1. Ti2TaVC4 [P63/mmc]: GGA-PBEsol calculated energy gap 0.00 eV
2. Ca2CdBi2 [Cmc21]: HSE (remark: without spin-orbit coupling) calculated energy gap 0.41 eV
3. HfS3 [P21/m]: r²SCAN+rVV10 calculated energy gap 1.42 eV; vs experiment: optical gap = 1.95 eV (ZrSe3 type, diffuse reflectance spectroscopy)
4. GeAs2Te4 [R-3m]: HSE calculated energy gap 0.48 eV
5. SrHgO2 [R-3m]: DD-RSH-CAM with spin-orbit coupling calculated energy gap 5.53 eV
6. Cs5SnBi2P [Pnma]: HSE calculated energy gap 0.99 eV
7. CdAlAsTe [R3m]: HSE calculated energy gap 1.09 eV
8. Rb3ReO5 [P-1]: r²SCAN0 calculated energy gap 5.40 eV
9. Pb(IO3)2 [P21]: r²SCAN+rVV10 calculated energy gap 3.55 eV
10. ordered Mg0.8Cd0.2Sb2 [I41]: HSE calculated energy gap 1.37 eV
11. RhSiTe [Pbca]: HSEsol calculated energy gap 0.87 eV
12. TiF2 [P63/mmc]: GW (G0W0@r²SCAN) calculated energy gap 2.13 eV
13. Pb2S5 [C2]: optB86b-vdW calculated energy gap 1.17 eV
14. NiSiO3 [C2/c]: r²SCAN+U calculated energy gap 3.64 eV
15. LiGaO2 [P41212]: HSE calculated energy gap 5.12 eV; vs experiment: LiGaO2 (Pna21): band gap = 5.6 eV (powder, optical band gap)
16. ZnSc2O4 spinel: HSE calculated energy gap 4.88 eV
17. Tl2LaSbS4 [C2]: DD-RSH-CAM with spin-orbit coupling calculated energy gap 1.55 eV
18. CaFe2O4-type SrSc2O4: HSE calculated energy gap 5.15 eV
19. SrPb4Te5 [R-3m]: r²SCAN+rVV10 calculated energy gap 1.13 eV
20. chalcopyrite-type AgFeS2: HSE calculated energy gap 1.88 eV; vs experiment: AgFeS2 (I-42d): band gap = 0.88 eV (nanostructure, optical measurements on nanowire ensembles)
21. Y2HPO2 [Cmcm]: r²SCAN+D4 calculated energy gap 1.41 eV
22. orthorhombic MgSiN2 [Pna21]: HSE calculated energy gap 5.53 eV; vs experiment: band gap = 5.6 eV (X-ray emission and absorption)
23. B2AsP [Pmn21]: G0W0 with spin-orbit coupling calculated energy gap 1.95 eV
24. Zr(SeO3)2 [P21/c]: DD-r²SCANH with spin-orbit coupling calculated energy gap 6.50 eV